First-principles data

NiO (Fm-3m) by PBEsol (remark: not the ground state) → DOS near EF (about ±0.2 eV) 0.929 states/eV per atom, G_Hill 53.63 GPa, VRH Young's modulus 146.2 GPa, elastic stiffness c11 261.3 GPa, elastic stiffness c12 135.7 GPa, elastic stiffness c44 48.26 GPa [observed: shear modulus 84 GPa (298 K, fully dense), Young's modulus 231.9 GPa (single crystal, 298 K), C11 344.6 GPa (bunsenite, single crystal, 298 K), C12 125 GPa (NaCl-type, 296 K), C44 105 GPa (298 K, ultrasonic)]
Ga5AlN6 (P31m) by PBE → a-axis lattice constant 5.547 Å, unit cell dimension c 5.211 Å, theoretical density 5.497 g cm⁻³, average nearest-neighbor distance 1.940 Å, minimum first-shell distance around Al 1.904 Å, longest Al–neighbour distance in the first coordination sphere 1.908 Å
TaMo2N3 (P-3m1) by SCAN → DOS near EF (about ±0.2 eV) 0.549 states/eV per atom
VMo3Te2S6 (Pm), +1.6% uniaxial strain along [100], other dimensions held by r2SCAN → DOS near EF (about ±0.4 eV) 0.356 states/eV per atom
GeSc2Se2Te2 (R3m) by rev-vdW-DF2 → enthalpy of formation -1.08 eV/atom
Na4RuIrO6 (C2), at 6 GPa by PBEsol → net spin moment 0.25 Bohr magnetons per atom
fluorite-type tin dioxide (Fm-3m) by r2SCAN → theoretical Eg 0.83 eV [observed: SnO2 (P42/mnm): band gap 3.6 eV (0 K)]
As2Te2S (R3m) by PET-OMat-S (machine-learned potential) (remark: doubtful: it includes the strain energy of another functional's geometry) → enthalpy of formation 0.04 eV/atom
TaGe2Sb (R3m) by PBEsol → mean atomic volume 20.2 Å³ per atom
jadeite (NaAlSi2O6) by HSEsol → theoretical minimum vertical band gap 7.108 eV
NaGaSe2 (I4/mcm), on the lattice of NaGaTe2 by PET-OMat-S (machine-learned potential) → wavenumber of the lowest-lying optical phonon at the Brillouin zone centre (negative if imaginary) -73.85 cm-1
BaCa2Ti3O9 (Cmmm) by revPBE → mean atomic volume 12.4 Å³ per atom
K2SbNbO6 (Pmm2) by r2SCAN → electron band mass 0.27 mₑ
WMoO6 (Cmm2), +2% uniaxial strain along [100] by MACE-MPA-0 (machine-learned potential) → total energy per atom referenced to zero strain 1.832 meV per atom, σ (uniaxial, tension positive) 2.022 GPa
Li (Fm-3m) by AM05 → DOS near EF (about ±0.2 eV) 0.495 states/eV per atom, Fermi velocity averaged over the Fermi surface 7.982 10⁵ m/s, intraband plasma frequency ωp (isotropic average) 6.654 eV, directionally averaged resistivity–mean free path product 9.391 10⁻¹⁶ Ω m² [observed: Li (Im-3m): plasma energy 6.4 eV (by fitting optical data)]
HfPtS4, two-dimensional crystal by PET-OMat-S (machine-learned potential) → wavenumber of the lowest-lying optical phonon at the Brillouin zone centre (negative if imaginary) -55.43 cm-1